Computed values

Calculations on wurtzstannite CZTSe with PBEsol yield a formation energy per atom of -0.35 eV atom⁻¹. In the lab, Cu2ZnSnSe4 (I-4) shows a formation enthalpy of -392 kJ/mol, or -0.5079 eV/atom (calorimetry of direct synthesis from the elements).
With rVV10, we obtain for Ga3AsSe3Te3 (No. 160) a calculated E_gap of 0.00 eV.